Computed values

formula & symmetry & system & functional & remark & result & expt. \\
\hline
Nb2RhCo2 & P4/mbm & (100) surface, 6.7 Å film & HSEsol & doubtful & N(E) within ~0.2 eV of E$_{F}$ 0.676 states/eV per atom & - \\
intermetallic PtZnAg$_{7}$ & Imm2 & - & DFT-HSE06 & - & formation energy from the elements -0.06 eV per atom & - \\
MnAu3 & - & (100) film, about 8 Å thick, with Cu for the outermost Au & HSE12s & - & total magnetic moment per atom 1.17 μ_B/atom & - \\
TiFeP (titanium iron phosphide) & P$\bar{6}$2m & - & DFT-PBEsol & - & a-axis length 5.902 Å; c-axis length 3.537 Å; density 6.288 g/cm³; average nearest-neighbor distance ⟨d$_{NN}$⟩ 2.346 Å; min. internuclear distance 2.277 Å & - \\
CuAsO$_{2}$ & P$\bar{1}$ & 2D sheet, 1-layer slab & HSE06+D3(BJ) & - & calculated band gap 3.07 eV & - \\
AgCr4AlS8 & F-43m & - & HISS & not the ground state & calculated largest spacing between adjacent energy levels near the Fermi level 2.354 eV; calculated HOMO-LUMO gap 2.354 eV; largest local magnetic moment (spin contribution) 3.001 μB & - \\
Zr$_{2}$BN (001) surface & Cmcm & 9.5 Å thin film & r2SCAN+SOC & - & calculated band gap 0.00 eV & - \\
La$_{3}$NbO$_{7}$ (lanthanum niobium oxide) & Pnma & Eu-for-La substitution (Eu$_{La}$) (6-fold site), 1 out of 12 & DFT-PBEsol & - & a-axis length 7.678 Å; cell parameter along the b axis 11.05 Å; c-axis length 7.635 Å; mean dopant–neighbour distance over the 6 closest atoms 2.368 Å; ΔV$_{atom}$/V$_{atom}$ -0.483 % & - \\
SmNi2B2C & I4/mmm & (100) surface, 7.2 Å film & DFT-HSE06 & - & total magnetic moment per atom 0.94 μ_B/atom & - \\
NbMoW12Al2 & C2/m & - & DFT-r2SCAN & - & density 16.04 g/cm³; average nearest-neighbor distance ⟨d$_{NN}$⟩ 2.710 Å; a-axis length 14.83 Å; cell parameter along the b axis 4.476 Å; c-axis length 7.756 Å; angle between the a and c axes of the conventional cell 100.0 deg & - \\
ordered Sn$_{0.6}$Ge$_{0.4}$Se$_{2}$ & P$\bar{3}$m1 & Ga-for-Sn substitution (Ga$_{Sn}$) (site 2 of 2), 1 out of 9 & rVV10 & - & substitution energy E$_{sub}$ 0.27 eV & - \\
BiSb$_{3}$Se$_{6}$ (100) surface & P2$_{1}$/m & 11.4 Å thin film & DFT-HSE06 & - & calculated band gap 1.16 eV & - \\
ScSbSe$_{2}$S & Pm & - & r2SCAN+D3(BJ) & - & hole effective mass m$_{h}$* harmonically averaged over directions 0.591 mₑ; mixing enthalpy with respect to P21/m ScSbSe$_{3}$ and P21/m ScSbS$_{3}$ 5.750 meV per atom & - \\
intermetallic Y$_{8}$CoIn$_{3}$ & P6$_{3}$mc & neutral O interstitial (O$_{i}$), 24-atom supercell, elemental reference states & DFT (LDA) & doubtful: it includes the strain energy of another functional's geometry & E$_{f}$ -4.97 eV & - \\
intermetallic YPtPdIn & P6$_{3}$mc & neutral Pt vacancy (V$_{Pt}$), 32-atom supercell, elemental reference states & DFT-r2SCAN & - & E$_{f}$ 2.14 eV & - \\
intermetallic NbNi$_{3}$ (0001) surface & R$\bar{3}$m & 19.2 Å thin film & r2SCAN+rVV10 & - & vacuum work function 5.01 eV & - \\
SrPbCuO$_{3}$ (strontium lead copper oxide) & C2/c & - & DFT-PBEsol & - & volume 14.5 Å3/atom & - \\
TiWO$_{3}$ (titanium tungsten oxide) & C2/m & - & DFT-PBEsol & - & N(E) within ~0.2 eV of E$_{F}$ 0.497 states/eV per atom & - \\
Ga3NAsSb & Imm2 & (100) surface, 11.2 Å film & DFT-HSE06 & doubtful: the gap is so narrow that the bands may be crossed or inverted & calculated band gap 0.12 eV & - \\
Heusler FeCo2Ge & Fm-3m & - & DFT-PBEsol & - & N(E) within ~0.4 eV of E$_{F}$ 1.126 states/eV per atom; degree of spin polarisation around E$_{F}$ -66.44 %; largest local magnetic moment (spin contribution) 2.807 μB & - \\
RhCo$_{8}$S$_{8}$ (rhodium cobalt sulfide) & I4/mmm & Mn-for-Co substitution (Mn$_{Co}$), 1 out of 16 & DFT-PBEsol & - & substitution energy E$_{sub}$ 0.28 eV & - \\
tetragonal silver tetraiodomercurate(II) & - & neutral Ag vacancy (V$_{Ag}$) (site 1 of 2), simulation box of 35 atoms & DFT (LDA) & - & calculated largest spacing between adjacent energy levels near the Fermi level 1.355 eV; calculated HOMO-LUMO gap 0.000 eV & Ag2HgI4 (I-4): band gap = 2.45 eV (nanostructure, diffuse reflectance) \\
Al$_{2}$B$_{3}$As$_{3}$Sb$_{2}$ & Imm2 & - & OFR2 & doubtful: it includes the strain energy of another functional's geometry & formation energy from the elements 0.11 eV per atom & - \\
intermetallic BaSrIn (110) surface & F$\bar{4}$3m & 5.8 Å thin film & DFT-HSE06 & - & N(E) within ~0.2 eV of E$_{F}$ 1.390 states/eV per atom & - \\